Calculated properties

When La3Pd3SbP2 in Cmcm is calculated with r2SCAN, the mass density is 7.49 g/cm³, the cohesive energy Ec is 5.08 eV atom⁻¹ and the D(EF) is 0.16 per eV per atom.
When Cs3 La1 Sb2 in Ibam is calculated with r²SCAN+rVV10, the E_f is -0.8 eV atom⁻¹.
When ThMn2GaGe in I4mm is calculated with r2SCAN, the maximum magnetic moment on an individual atom is 3.65 μB, the volume magnetization μ0M is 0.00 T, the Fermi-level spin polarization magnitude is 0.0 % and the energy advantage of parallel spin alignment over the best alternative arrangement is -62 meV per magnetic atom.
We ran r²SCAN+U on F6 Fe1 Pd1 in P-1 and found that its E_f is -2.0 eV atom⁻¹.
We ran r²SCAN+U on Ba1 Co1 O6 Te1 in P312 and found that its mass density is 5.38 g/cm³ and its E_compound − E_competing phases is 3 meV atom⁻¹.
When NiMnO2 in R-3m is calculated with r2SCAN, the mass density is 6.18 g/cm³, the E_compound − E_competing phases is 74 meV atom⁻¹ and the cohesive energy Ec is 4.93 eV atom⁻¹.
When BaHgTe2 in Pnma is calculated with r²SCAN+rVV10, the theoretical VBM–CBM gap is 1.1 eV.
We ran vdW-DF-cx on NaTbCl4 in P-1 (remark: 4f moments left out) and found that its net magnetization is 0.0 Bohr magnetons per atom.
We ran a study of an altermagnet's splitting in HSE06 (with r²SCAN's k-mesh correction) on Ba3 Be1 Mn2 O6 in C2 (remark: from a coarse k-mesh) and found that its average altermagnetic spin splitting (HSE06) is 0.035 eV.
We ran r²SCAN+U on Cl1 F2 Fe1 in Cc and found that its net magnetization is 0.0 Bohr magnetons per atom.
We ran DD-RSH-CAM on calcium silicon nitride in I-42d and found that its theoretical smallest vertical gap relative to the band gap Eg, both from DD-RSH-CAM is 0.20 eV.
When Ag1 Cu1 Li1 O2 in C2/m is calculated with r2SCAN, the maximum magnetic moment on an individual atom is 0.63 μB, the volume magnetization μ0M is 0.00 T and the energy advantage of parallel spin alignment over the best alternative arrangement is -10 meV per magnetic atom.
When tetragonal potassium chromium trifluoride is calculated with r²SCAN+rVV10, the maximum magnetic moment on an individual atom is 3.08 μB, the volume magnetization μ0M is 0.00 T and the energy advantage of parallel spin alignment over the best alternative arrangement is -5 meV per magnetic atom. Experimentally, KCrF3 (monoclinic perovskite (I112/m), C2/m) has an ordered moment of 3.34 μB (for Cr, 10 K, neutron powder diffraction).
We ran r2SCAN on As2 Ba1 Ga2 in I4/mmm and found that its E_f is -0.6 eV atom⁻¹.
When S4 Ta1 Tl3 in P63 is calculated with r2SCAN, the net magnetization is 0.0 Bohr magnetons per atom.
When W3Si6C6N14 in P-62m (no spin) is calculated with r²SCAN+rVV10, the volume is 10 A^3/atom.
We ran PBE on Ni5 Ta2 in C2/m and found that its mass density is 12.20 g/cm³, its E_compound − E_competing phases is 17 meV atom⁻¹, its cohesive energy Ec is 6.06 eV atom⁻¹ and its D(EF) is 0.48 per eV per atom.
When Cr1 Mg1 N2 in R-3m is calculated with r2SCAN, the maximum magnetic moment on an individual atom is 2.00 μB, the volume magnetization μ0M is 0.63 T, the Fermi-level spin polarization magnitude is 100 % and the energy advantage of parallel spin alignment over the best alternative arrangement is 37 meV per magnetic atom.
We ran PBE on As1 Cr1 Te1 in P213 and found that its mass density is 6.52 g/cm³, its E_compound − E_competing phases is 20 meV atom⁻¹ and its cohesive energy Ec is 3.31 eV atom⁻¹.
When Co2 Pd2 Pt6 Si1 in P4/mmm is calculated with r2SCAN, the net magnetization is 0.6 Bohr magnetons per atom.
When Ge1 Y2 Zn1 in Cmcm is calculated with r2SCAN, the net magnetization is 0.0 Bohr magnetons per atom.
We ran r²SCAN+rVV10 on Ac1 Ag2 As4 La1 in Cm and found that its E_f is -0.9 eV atom⁻¹.
We ran r²SCAN+rVV10 on Ac1 Fe1 Si1 in P4/nmm and found that its E_f is -0.4 eV atom⁻¹.
When Pr3RuI3 in P21/m is calculated with r2SCAN, the mass density is 5.88 g/cm³ and the E_compound − E_competing phases is -39 meV atom⁻¹.